Simulation summary

LDA gives CoAg<sub>3</sub>C<sub>6</sub>P<sub>6</sub> (P-31m) (remark: doubtful: it relaxed to a cell whose proportions differ from the given one's by over 8%) a calculated smallest direct gap of 0.976 eV.
In experiments on Mg0.5Zn0.5O (alloy, P63mc), the band gap is 4.5 eV (film). PBEsol+D3(BJ) predicts that ordered Mg<sub>0.5</sub>Zn<sub>0.5</sub>O (Pmmn) has a calculated smallest direct gap of 2.861 eV.
r2SCAN predicts that ordered K<sub>0.75</sub>Na<sub>0.25</sub>Cl (Cmmm) has a calculated smallest direct gap of 5.721 eV.
When unstrained ScVO4 (I41/amd) is measured, the optical gap is 3.49 eV (77 K, lowest band of the luminescence excitation spectrum). GW (G0W0@r2SCAN) gives scheelite-type scandium vanadate (I4<sub>1</sub>/a) (ε<sub>biax</sub> = +1.5% in the (001) plane) a calculated smallest direct gap of 4.040 eV.
As measured, ZnS (P63mc) has a band gap of 3.85 eV (4H). vdW-DF gives 4H-zinc(II) sulfide (P6<sub>3</sub>mc) a calculated smallest direct gap of 2.143 eV.
Experiment gives LaSF (tetragonal, PbFCl type, P4/nmm) an optical gap of 3.0 eV (diffuse reflectance). B1WC gives LaSF (P63/mmc) a calculated smallest direct gap of 2.919 eV.
HSE06 predicts that Ruddlesden-Popper Ba2SnO4 (I4/mmm) (+1.5% shear strain between [001] and [100]) has a calculated smallest direct gap of 4.806 eV, an energy relative to the unstrained cell of 0.529 meV/atom and a shear stress of 0.692 GPa.
HSE06 gives Sc<sub>2</sub>InBN<sub>4</sub> (Pm) a calculated smallest direct gap of 2.177 eV.